Compound, Space group, System, Theory, Result, expt.
BaW6Br3Cl11, R3, -, DFT-HSE06, computed minimum direct band gap 4.37 eV; computed band-gap energy (incl. SOC) 4.11 eV, -
alpha-MnSe, Fm-3m, -, DFT-HSE06, computed minimum direct band gap 3.07 eV; computed band-gap energy (incl. SOC) 2.25 eV, band gap 2.5 eV (NaCl type); MnSe (F-43m): band gap 3.4 eV (film)
AlSiCN, P3m1, -, DFT-HSE06, computed minimum direct band gap 4.97 eV; ρ_calc 3.25 g/cm³, -
orthorhombic Ca₅Hg₆O₁₁, Cmcm, -, r²SCAN0, computed minimum direct band gap 4.79 eV; ρ_calc 5.70 g/cm³; decomposition energy (negative if stable) 76 meV atom⁻¹, -
Li10Au3Zn4GaAl2As10, C222, -, DFT-HSE06, computed minimum direct band gap 0.97 eV; ρ_calc 5.62 g/cm³; decomposition energy (negative if stable) 28 meV atom⁻¹, -
NaCdBS3, Cc, -, DFT-r2SCAN, computed minimum direct band gap 3.31 eV, -
tetragonal Sr₄Bi₂Te, I4̄2d, -, DFT-HSE06, computed minimum direct band gap 1.53 eV, -
rhombohedral LuMgFeO₄, R3m, -, r²SCAN+U, computed minimum direct band gap 1.95 eV, -
Ra2SiSb4, I-42d, -, DFT-HSE06, computed minimum direct band gap 0.87 eV, -
orthorhombic ZnAl₂SnAs₄, Pmn2₁, -, DFT-HSE06, computed minimum direct band gap 1.59 eV; computed band-gap energy (incl. SOC) 1.38 eV, -
orthorhombic BaTaNbSe₄, Pbcm, -, DFT-HSE06, computed minimum direct band gap 1.09 eV; ρ_calc 6.93 g/cm³; decomposition energy (negative if stable) 28 meV atom⁻¹, -
monoclinic germanium diselenide (GeSe₂), C2/c, -, HSE06+D3, computed minimum direct band gap 2.10 eV; ρ_calc 4.66 g/cm³, "GeSe2 (P21/c): band gap 2.5 eV (crystalline); GeSe2 (layered, α-GeS2 type, P21/c): density 4.39 g/cm³"
tetragonal K₄HgNiO₄, I4₁/amd, -, r²SCAN+U, computed minimum direct band gap 2.30 eV, -
KLiLu2O4, P-3m1, -, DFT-HSE06, computed minimum direct band gap 4.78 eV; ρ_calc 6.45 g/cm³; decomposition energy (negative if stable) 55 meV atom⁻¹, -
rhombohedral MoTeO₆, R3̄, -, DFT-HSE06, computed minimum direct band gap 3.35 eV; computed band-gap energy (incl. SOC) 2.96 eV; ρ_calc 5.41 g/cm³; decomposition energy (negative if stable) 73 meV atom⁻¹, -
monoclinic Co₂(TeO₃)Cl₂, P2₁/m, -, r²SCAN+U+rVV10, computed minimum direct band gap 3.10 eV, -
Ca2AlSiAs, P63mc, no spin, DFT-HSE06, computed minimum direct band gap 1.28 eV; ρ_calc 2.92 g/cm³, -
half-Heusler ScPdSb, -, -, optB86b-vdW, computed minimum direct band gap 1.12 eV, -
monoclinic magnesium tin nitride (MgSnN₂), P2₁/c, -, DFT-HSE06, computed minimum direct band gap 2.21 eV; ρ_calc 4.90 g/cm³; decomposition energy (negative if stable) 58 meV atom⁻¹, "MgSnN2 (alloy, Fm-3m): band gap 2.3 eV"
monoclinic Cu₂MgZrO₄, C2/m, -, DFT-HSE06, computed minimum direct band gap 3.28 eV, -
hexagonal RaZrSe₃, P6₃cm, -, DFT-HSE06, computed minimum direct band gap 0.46 eV, -
rutile GeO2, P42/mnm, -, DFT-HSE06, computed minimum direct band gap 3.82 eV; ρ_calc 6.25 g/cm³; decomposition energy (negative if stable) -457 meV atom⁻¹, "band gap 4.68 eV (rutile), density 6.24 g/cm³ (tetragonal)"
monoclinic Zn₂BiSb₃, P2₁/c, -, DFT-HSE06, computed minimum direct band gap 0.76 eV, -
ZnPdO2, P42/mmc, -, DFT-HSE06, computed minimum direct band gap 2.51 eV, -